DFT results

trigonal Mg₇Sc₅Ti₆S₂₄ (space group P3̄m1, trigonal); r²SCAN; E_f -1.78 eV per atom
cubic AgInCr₄Se₈ (space group F4̄3m, cubic); HSE06; computed E_g^dir 0.79 eV
orthorhombic K₂CoO₃ (space group Cmce, orthorhombic); r²SCAN; mass per unit volume 3.03 g/cm3; energy above the lowest-energy combination of other phases -26 meV per atom; E_coh 3.99 eV per atom
tetragonal Sr₂MnCrAsO₃ (space group P4/nmm, tetragonal); r²SCAN; E_f -2.24 eV per atom
rhombohedral scandium(III) telluride (Sc₂Te₃) (space group R3̄c, rhombohedral); r²SCAN; E_f -1.41 eV per atom
NaMnO2 (space group I41/amd); r2SCAN+U; mass per unit volume 4.29 g/cm3; vs measured: NaMnO2 (β, Pmmn): density = 4.2 g/cm³
monoclinic Mg₂VSe₄F (space group Pm, monoclinic); r2SCAN+rVV10 (remark: the magnetic order is undecided); maximum local magnetic moment 2.33 Bohr magnetons; net magnetization 0.08 T; abs((N_↑ − N_↓)/(N_↑ + N_↓)) at E_F 42 %; energy gain of the FM state over the most stable alternative spin configuration -3 meV per magnetic atom
BaCd2P2 (space group P-3m1); HSEsol; computed energy gap 1.50 eV; vs measured: band gap = 1.51 eV (extrapolated with Varshni's formula, for 0 K, by photoluminescence)
monoclinic Sr₃LaWN₅ (space group P2₁, monoclinic); r²SCAN; V/N 20.4 Å³ per atom
tetragonal AgGa₃As₂Se₂ (space group P4̄m2, tetragonal); r²SCAN; shear modulus 28 GPa; Young's modulus of elasticity 74 GPa
rhombohedral Ta₄C₃ (space group R3̄m, rhombohedral); r²SCAN; net spin moment 0.00 Bohr magnetons per atom
NbMn6AlC2 (space group Fm-3m); r²SCAN; maximum local magnetic moment 2.66 Bohr magnetons; net magnetization 1.40 T; abs((N_↑ − N_↓)/(N_↑ + N_↓)) at E_F 4 %
tetragonal PtSi₃ (space group P4/mbm, tetragonal); r²SCAN; net spin moment 0.00 Bohr magnetons per atom
orthorhombic calcium selenate (CaSeO₄) (space group Ima2, orthorhombic); r²SCAN; mass per unit volume 3.25 g/cm3; energy above the lowest-energy combination of other phases 457 meV per atom; E_coh 4.02 eV per atom; vs measured: CaSeO4 (tetragonal, I41/a): density = 3.93 g/cm³
monoclinic Sc₂MgGeP₄ (space group P2₁, monoclinic); r2SCAN+rVV10; computed energy gap 0.21 eV
Ni2Pd3Cu3 (space group P4mm); r²SCAN; shear modulus 55 GPa; Young's modulus of elasticity 149 GPa